Computed values

wurtzite MgO (P63mc), at 6 GPa
functional: PW91
atomic volume: 10.8 Å^3/atom
measured: MgO (Fm-3m) at ambient pressure: volume = 9.31 Å³/atom (296 K, diffraction)

orthorhombic Al4PSb3 (Pmm2), (001) biaxial strain, ε = +2%
functional: PBEsol
atomic volume: 27.3 Å^3/atom